{"formula": "BaCu₂S₂", "sg": "P3̄m1", "xc": "DFT-r2SCAN", "electronic dielectric permittivity ε_el (r2SCAN meta-GGA)": 8.32}
{"formula": "BaZrSe₂S", "sg": "Pnma", "xc": "DFT-r2SCAN", "electronic dielectric permittivity ε_el (r2SCAN meta-GGA)": 7.74}
{"formula": "NaLiGa₂Te₄", "sg": "I4̄", "xc": "DFT-r2SCAN", "electronic dielectric permittivity ε_el (r2SCAN meta-GGA)": 6.23}
{"formula": "monazite-type YPO₄", "xc": "DFT-r2SCAN", "electronic dielectric permittivity ε_el (r2SCAN meta-GGA)": 3.28}
{"formula": "AlF₃", "sg": "P4₁2₁2", "xc": "DFT-r2SCAN", "electronic dielectric permittivity ε_el (r2SCAN meta-GGA)": 1.86}
{"formula": "CdGaTe₂I", "sg": "Cm", "xc": "DFT-r2SCAN", "electronic dielectric permittivity ε_el (r2SCAN meta-GGA)": 6.91}
{"formula": "Sr₂Sc₂B₄O₁₁", "sg": "P1̄", "xc": "DFT-r2SCAN", "electronic dielectric permittivity ε_el (r2SCAN meta-GGA)": 3.33}
{"formula": "Ca₂SnS₄", "sg": "I4̄2d", "xc": "DFT-r2SCAN", "electronic dielectric permittivity ε_el (r2SCAN meta-GGA)": 4.31}
{"formula": "zinc-blende GaP", "sg": "F-43m", "xc": "DFT-r2SCAN", "electronic dielectric permittivity ε_el (r2SCAN meta-GGA)": 9.37, "measured": "electronic permittivity 9.11"}
{"formula": "Bi₂O₃", "sg": "R3̄c", "xc": "DFT-r2SCAN", "electronic dielectric permittivity ε_el (r2SCAN meta-GGA)": 6.31}
{"formula": "Tl₆Si₂O₇", "sg": "P3̄", "xc": "DFT-r2SCAN", "electronic dielectric permittivity ε_el (r2SCAN meta-GGA)": 4.41}
{"formula": "chalcopyrite CdSiAs2", "sg": "I-42d", "xc": "DFT-r2SCAN", "electronic dielectric permittivity ε_el (r2SCAN meta-GGA)": 11.38, "measured": "electronic permittivity 11.6 (in the basal plane)"}